Computed values

vdW-DF3-opt1 run on orthorhombic SrO2 [#63] (remark: doubtful: it relaxed to a cell whose proportions differ from the given one's by over 8%) finished: mean atomic volume = 16.9 Å³ per atom [experiment: SrO2 (I4/mmm): volume 13.76 Å³/atom (diffraction)]
r2SCAN run on monoclinic La2S3 [#12] finished: mean atomic volume = 31.8 Å³ per atom [experiment: La2S3 (Pnma): volume 25.78 Å³/atom (diffraction)]
PBEsol run on tetragonal RbK2ReO4 [#82], at 10 GPa finished: mean atomic volume = 15.5 Å³ per atom
r2SCAN run on ScInAl2N4 [P2/m] finished: mean atomic volume = 10.1 Å³ per atom